Calculated properties

Ga2AlBSb4 [P3m1] was studied in DFT-r2SCAN (remark: metallic, and in good metals electrons carry most of the heat; the lattice part leaves out scattering by electrons, so may be too high), where its lowest ω_opt(Γ) (< 0 if imaginary) equals 40.09 cm^-1, its κ_l,avg (300 K) equals 17.75 W/m·K, its basal-plane (⊥ c) lattice thermal conductivity at T = 300 K equals 19.94 W/m·K and its orientation-averaged phonon thermal conductivity at 300 K for isotopically pure material equals 18.29 W/m·K.
Within DFT-HSE06, VPd2Ni [P4/mmm] (on the lattice of VPd2Au) is found to have an electronic DOS in a window of about ±0.2 eV centered on the Fermi energy of 0.417 states/eV per atom, a spin polarization ratio near the Fermi energy of 10.93 % and a maximum spin magnetic moment on a single atom of 2.296 μ_B.
Within DFT-PBEsol, MgBeSe2 [Cm] is found to have a formation enthalpy of -0.96 eV atom⁻¹.
Within optB88-vdW, NbCo2Ti [Fm-3m] is found to have an electronic DOS in a window of about ±0.2 eV centered on the Fermi energy of 1.185 states/eV per atom, a mean carrier speed at the Fermi energy of 2.430 10⁵ m/s, a spin polarization ratio near the Fermi energy of 29.63 % and a maximum spin magnetic moment on a single atom of 1.098 μ_B.
RbKAuBi [Ama2] was studied in DFT-HSE06 (remark: without LO-TO splitting), where its highest phonon wavenumber at q = 0 (without LO–TO splitting) equals 149 cm^-1.
Within PET-OMat-S (machine-learned potential), PdPtNi2Ge2 [P4mm] is found to have a lowest ω_opt(Γ) (< 0 if imaginary) of 83.08 cm^-1.
Within BEEF-vdW, 1T-NbTe2 (at 2 GPa) is found to have a lowest ω_opt(Γ) (< 0 if imaginary) of 107.7 cm^-1.
Mg3RhAl3Si2 [P-62m] was studied in rSCAN (remark: doubtful: it includes the strain energy of another functional's geometry), where its formation enthalpy equals -0.38 eV atom⁻¹.
Within DFT-r2SCAN, SrN2 [I4/mmm] is found to have a lattice parameter a of 3.806 Å, a c-axis length of 6.272 Å, a density of 4.227 g/cm3 and an average distance from each atom to its closest neighbor of 1.667 Å. As measured, it has a = 3.805, c = 6.296 Å (298 K, powder X-ray diffraction).
MnZn3Te4 [P-42m] (+1.6% biaxial strain in the (110) plane) was studied in r2SCAN+rVV10, where its maximum spin magnetic moment on a single atom equals 4.530 μ_B.
Within optB88-vdW, HfZrPtSe6 [P3m1] (remark: doubtful: the gap is so narrow that the bands may be crossed or inverted) is found to have a calculated energy band gap of 0.10 eV.
Within rev-vdW-DF2, HfZr2Al [I4/mmm] is found to have a calculated energy band gap of 0.00 eV.